Within hybrid DFT (HSE06), Rb2GeSb2 in Ibam is found to have a mean atomic volume of 40.8 Å3/atom. Within DFT (r2SCAN), LuOH in F-43m is found to have a mean atomic volume of 11.4 Å3/atom. KAu2P in I-42d was studied in vdW-DF-C09, where its hole eff. mass (directional harmonic avg.) equals 0.292 m0. Within PET-MAD-S 1.6 (machine-learned potential), Pb2SnSiSb4 in I-4 is found to have a softest optical mode frequency at q = 0 (negative if unstable) of -50.91 cm^-1. CuNi2InSb in P3m1 was studied in PET-OMat-S (machine-learned potential) (remark: without LO-TO splitting), where its highest Γ-point phonon frequency equals 249 cm^-1. KLaHf2O6 in P4/mmm was studied in DFT-PBEsol, where its compression modulus equals 179 GPa. Co5Mn3 in Pmm2 was studied in PET-OMat-S (machine-learned potential), where its mean atomic volume equals 10.7 Å3/atom. Within DFT-PBEsol, BaVAs2O8 in C2/m (biaxially strained by -0.5% in the (001) plane) is found to have an electronic DOS in a window of about ±0.4 eV centered on the Fermi energy of 0.224 states/eV per atom, an electron spin polarization in an energy window around EF of 95.98 %, a highest spin magnetic moment among all atomic sites of 0.745 μB, a total energy per atom referenced to zero strain of 0.415 meV per atom and a direction-averaged in-plane stress σip (positive for tension) of -0.753 GPa. KB2SbO6 in R-3 was studied in SevenNet-0 (machine-learned potential), where its mean atomic volume equals 13.1 Å3/atom. Experiment gives KB2SbO6 (Cc) a volume of 12.15 Å³/atom (293 K, diffraction). Within PET-OMat-S (machine-learned potential), MnFe2Si3 in Cmmm is found to have a compression modulus of 171 GPa. In6NP4As in P3m1 was studied in DFT-PBEsol, where its mean atomic volume equals 24.1 Å3/atom. CsNa2AsO4 in I-42m was studied in DFT-PBEsol, where its modulus of rigidity (Hill average) equals 20.53 GPa, its E_Hill equals 53.30 GPa, its single-crystal elastic constant C11 equals 85.22 GPa, its single-crystal elastic constant C12 equals 33.50 GPa and its single-crystal elastic constant C13 equals 28.55 GPa.